Compound & Symmetry & Case & experimental value & Functional & Remark & Highest Γ-point phonon frequency [cm⁻¹] \\
\hline
gamma-germanium nitride & - & under uniaxial strain of +2% in the [001] direction, other dimensions fixed & unstrained Ge3N4 (Fd-3m): highest zone-centre phonon 854 cm⁻¹ (polycrystal, Raman) & Hartree-Fock & without LO-TO splitting & 955 \\
K1 O2 Rh1 & Fd-3m, cubic & - & - & r2SCAN meta-GGA & without LO-TO splitting & 562 \\
TiZrSnS6 & Cm & -0.8% biaxial strain in the (001) plane & - & rVV10 & without LO-TO splitting & 344 \\
MgLaAg2Cu2 & P-3m1 & - & - & r2SCAN meta-GGA & without LO-TO splitting & 218 \\
Sn2Pb3S3Se2 & R-3m & - & - & PET-MAD-S 1.6 (machine-learned potential) & without LO-TO splitting & 247 \\
K1 S1 Se1 Y1 & R3m, rhombohedral & - & - & DFT (PBEsol) & without LO-TO splitting & 255 \\
CdB2GeO6 & R-3 & - & - & PET-OMAD-S (machine-learned potential) & without LO-TO splitting & 1218 \\
B1 Y1 & R-3m, rhombohedral & - & - & HSE06 hybrid DFT & without LO-TO splitting & 667 \\
AlB2N2P & I-4m2 & - & - & DFT (PBEsol) & without LO-TO splitting & 936 \\
Ir1 Ni1 Pt1 Si3 & R3m, rhombohedral & constrained to the CoPtNiSi3 lattice & - & PET-OMat-S (machine-learned potential) & without LO-TO splitting & 427 \\
scandium niobate & F-43m, cubic & constrained to the AlNbO4 lattice & - & SevenNet-0+D3(BJ) (machine-learned potential) & without LO-TO splitting & 1205 \\
ordered Zr0.5Hf0.5SeTe & P2/m, monoclinic & - & - & r2SCAN+D3(BJ) & without LO-TO splitting & 230 \\
Mn3PtN antiperovskite & - & constrained to the Mn3CuN lattice & - & DFT (PBEsol) & without LO-TO splitting & 629 \\
Ga1 O3 Si1 & P-31m, trigonal & - & - & r2SCAN meta-GGA & without LO-TO splitting & 828 \\
Ni2AuIn & P4/mmm & on the lattice of Pd2AuIn & - & rev-vdW-DF2 & without LO-TO splitting & 146 \\
Hf1 V4 W1 & F-43m, cubic & constrained to the TiV4W lattice & - & MACE-MPA-0 (machine-learned potential) & without LO-TO splitting & 319 \\
As1 La1 Mn1 O6 & P312, trigonal & - & - & r2SCAN meta-GGA & without LO-TO splitting & 729 \\
Ca3 O8 Ta2 & C2/m, monoclinic & constrained to the Ca3V2O8 lattice & - & r2SCAN meta-GGA & without LO-TO splitting & 981 \\
In4AlN2Sb3 & R3m & on the lattice of In4AlN2As3 & - & DFT (PBEsol) & without LO-TO splitting & 743 \\
Sc2Co2MnFeGe4 & C222 & - & - & DFT (PBEsol) & not the ground state; without LO-TO splitting & 354 \\
LaAuZn2Ge & Imm2 & - & - & DFT (PBEsol) & without LO-TO splitting & 231 \\
indium vanadate & I41/a, tetragonal & constrained to the ScVO4 lattice & unstrained InVO4 (Cmcm): highest zone-centre phonon 918 cm⁻¹ (Raman) & vdW-DF3-opt1 & without LO-TO splitting & 845 \\
ordered InP0.25As0.5Sb0.25 & R3m, rhombohedral & - & - & r2SCAN meta-GGA & without LO-TO splitting & 309 \\
Ag1 Au6 Pd1 & Cmmm, orthorhombic & - & - & r2SCAN meta-GGA & without LO-TO splitting & 160 \\
VFeSb & F-43m & - & - & DFT (PBEsol) & without LO-TO splitting & 285 \\
MgSc2CAs & P4/mmm & on the lattice of MgSc2CSb & - & DFT (PBEsol) & without LO-TO splitting & 592 \\
silver tetraiodozincate & I-4, tetragonal & - & - & r2SCAN meta-GGA & without LO-TO splitting & 174 \\
Al2 Se5 Zn2 & P-3m1, trigonal & - & - & rVV10 & without LO-TO splitting & 440 \\
Ag1 In2 Zr1 & P4/mmm, tetragonal & - & - & HSE06 hybrid DFT & without LO-TO splitting & 195 \\
ordered Mg0.4Cd0.4Hg0.2Te & R3m, rhombohedral & - & - & r2SCAN meta-GGA & without LO-TO splitting & 272 \\
D022 TaNi3 & - & -1.2% (001) biaxial strain & - & HSE06 hybrid DFT & without LO-TO splitting & 272 \\
Cu4 Nb1 Pt1 & F-43m, cubic & - & - & MACE-MPA-0 (machine-learned potential) & without LO-TO splitting & 321 \\